Calculated properties

CoSc$_{16}$Ge$_{15}$O$_{56}$ (R-3m, No. 166) by HSE06 -> calculated band gap 3.12 eV
BaCeO3 (Pm-3m) by r2SCAN+rVV10 -> calculated band gap 2.64 eV; vs experiment: BaCeO3 (Pnma): optical gap = 3.1 eV (powder, onset of absorption edge, air-annealed, optical transmission)
BaTeS3 (Pnma) by HSE06 -> calculated band gap 2.68 eV
Ge$_{3}$Te$_{4}$ (P2$_{1}$2$_{1}$2$_{1}$, No. 19) by r2SCAN+rVV10 -> calculated band gap 0.06 eV
LiCuIn$_{2}$Se$_{4}$ (lithium copper indium selenide) (I-4, No. 82) by HSE06 -> calculated band gap 1.53 eV; vs experiment: LiCuIn2Se4 (alloy, I-42d): band gap = 1.5 eV
columbite-type CdNb$_{2}$O$_{6}$ by HSE06 -> calculated band gap 5.17 eV
Li$_{2}$NiOF$_{2}$ (I4/mmm, No. 139) by r2SCAN+rVV10 -> calculated band gap 2.30 eV
ScZr$_{3}$Sb$_{2}$ (scandium zirconium antimonide) (P4/nmm, No. 129) by r2SCAN -> calculated band gap 0.00 eV